Experimentally, unstrained NbC0.5 (alloy, orthorhombic) has a band gap of 0 eV (a metal, no gap).
Task: estimate the TPSS result for alpha-diniobium carbide in Pnma, #62 (-0.8% strain applied along the [010] axis).
Answer: calculated energy band gap 0.00 eV

Task: estimate the PBE result for ordered ZnGe$_{0.5}$Si$_{0.5}$N$_2$ in P2$_1$, #4 (-1% strain applied along the [100] axis).
Answer: calculated energy band gap 2.54 eV

Measurements on unstrained Cu2GeSe3 (Imm2) find a band gap of 0.78 eV.
Task: estimate the PBE result for orthorhombic copper germanium selenide (ε$_{biax}$ = -1% in the (001) plane).
Answer: calculated energy band gap 0.00 eV

Experiment gives CaF2 (Fm-3m) a band gap of 12.0 eV (298 K).
Task: estimate the HSE06@PBE result for calcium fluoride in P4$_2$/mnm, #136.
Answer: calculated energy band gap 8.92 eV

In the lab, unstrained GeTe (R3m) shows an optical gap of 0.8 eV (crystalline, approximate absorption edge, probably Burstein-shifted above the true gap).
Task: estimate the HSE06@PBE result for α-germanium telluride in R3m, #160 (ε$_{biax}$ = +0.75% in the (0001) plane).
Answer: calculated energy band gap 0.89 eV

Task: estimate the HSE06 result for TeMoO$_6$ in P4/mmm, #123 (under 4.5 GPa pressure).
Answer: calculated energy band gap 1.94 eV

Q: What does LDA give for In$_3$Ag in I4/mmm, #139 (ε$_{biax}$ = -2% in the (001) plane)?
A: The calculated energy band gap is 0.00 eV.

Q: What does PBEsol give for Bi2RuFeO6 in R3 (-1.5% biaxial strain in the (0001) plane, other dimensions held)?
A: The calculated energy band gap is 0.00 eV.

Measurements on unstrained CsI (phase not stated) find a band gap of 6.2 eV (Tl-activated, approximate).
Task: estimate the HSE06@PBE result for NaCl-type cesium iodide (ε$_{biax}$ = +1.5% in the (001) plane).
Answer: calculated energy band gap 4.86 eV

Measurements on unstrained SiRu (P213) find a band gap of 0.31 eV (activated resistivity).
Q: What does AM05 give for CsCl-type SiRu (ε$_{biax}$ = -0.8% in the (001) plane)?
A: The calculated energy band gap is 0.00 eV.

Experimentally, Mg0.25Zn0.75O (alloy, wurtzite, P63mc) has a band gap of 3.8 eV (film, 300 K, optical absorption).
Q: What does HSE06@PBE give for ordered Mg$_{0.25}$Zn$_{0.75}$O in Pm, #6?
A: The calculated energy band gap is 3.10 eV.

Task: estimate the LDA result for Si$_2$C$_3$ in I$\bar{4}$m2, #119.
Answer: calculated energy band gap 1.14 eV

Q: What does HSE06 give for ScBi2AlO6 in R3?
A: The calculated energy band gap is 4.21 eV.

Task: estimate the PBEsol result for ordered Sc$_{0.5}$In$_{0.5}$N in C2/m, #12 (under biaxial strain of +1.6% in the (001) plane, other dimensions fixed).
Answer: calculated energy band gap 0.94 eV

Task: estimate the rev-vdW-DF2 result for In$_2$Pb$_2$Se$_5$ in P$\bar{3}$m1, #164 (lattice fixed to that of Pb$_2$Bi$_2$Se$_5$).
Answer: calculated energy band gap 0.20 eV

Q: What does LAK give for ordered MgSn$_{0.5}$Si$_{0.5}$N$_2$ in Aem2, #39?
A: The calculated energy band gap is 2.22 eV.

In experiments on MgO (Fm-3m), the band gap is 7.8 eV (magnesia).
Task: estimate the B3LYP result for rock-salt magnesium oxide.
Answer: calculated energy band gap 6.66 eV

Task: estimate the GW (G₀W₀@PBE) result for LuTaO4 in P-4m2 (remark: doubtful).
Answer: calculated energy band gap 2.26 eV

Task: estimate the LDA result for NiCo$_2$RuSi$_8$ in Cm, #8.
Answer: calculated energy band gap 0.00 eV

Task: estimate the PBEsol result for titanium orthosilicate in P2/c, #13 (under 16 GPa pressure).
Answer: calculated energy band gap 2.48 eV

Q: What does PBEsol give for VNbTi$_2$O$_8$ in Cmm2, #35 (under 12 GPa pressure)?
A: The calculated energy band gap is 0.00 eV.

Q: What does LDA give for GaLa$_2$BO$_6$ in Fm$\bar{3}$m, #225?
A: The calculated energy band gap is 3.28 eV.

Experimentally, YAl2 (Fd-3m) at ambient pressure has a band gap of 0 eV (a metal, no gap).
Q: What does PBEsol give for YAl2 in Fd-3m (at 2 GPa)?
A: The calculated energy band gap is 0.00 eV.

Task: estimate the PBEsol result for ordered GeSe$_{0.4}$Te$_{0.6}$ in R$\bar{3}$m, #166 (under 1 GPa pressure) (remark: doubtful: the gap is so narrow that the bands may be crossed or inverted).
Answer: calculated energy band gap 0.02 eV

Q: What does r2SCAN give for ordered Ta$_{0.5}$Nb$_{0.5}$WC$_2$ in P2/m, #10 (ε$_{biax}$ = -1% in the (100) plane)?
A: The calculated energy band gap is 0.00 eV.

Task: estimate the PBEsol result for Ba2RuTaO6 in Fm-3m (+3% uniaxial strain along [001], other dimensions held).
Answer: calculated energy band gap 0.00 eV

Task: estimate the HSE06 result for Bi2FeAlO6 in R3 (remark: doubtful: the step to a band edge, which was taken from another method's bands, may not hold here).
Answer: calculated energy band gap 3.21 eV

Q: What does HSE06@PBE give for ordered ZnS$_{0.5}$Se$_{0.5}$ in P$\bar{4}$m2, #115?
A: The calculated energy band gap is 2.51 eV.

Measurements on unstrained CuGa0.5Al0.5O2 (alloy, R-3m) find a band gap of 2.84 eV (optical absorption).
Q: What does B3LYP give for ordered CuGa$_{0.5}$Al$_{0.5}$O$_2$ in P$\bar{3}$m1, #164 (ε$_{biax}$ = +1.2% in the (10$\bar{1}$0) plane)?
A: The calculated energy band gap is 3.17 eV.

Task: estimate the LDA result for SiC$_3$ in Pmm2, #25.
Answer: calculated energy band gap 0.00 eV

When SiO2 (amorphous, fused silica) is measured, the band gap is 8.9 eV.
Task: estimate the LDA result for coesite (SiO2) in C2/c.
Answer: calculated energy band gap 5.46 eV

Q: What does r2SCAN+rVV10 give for Ge8SSe7 in Pm?
A: The calculated energy band gap is 1.06 eV.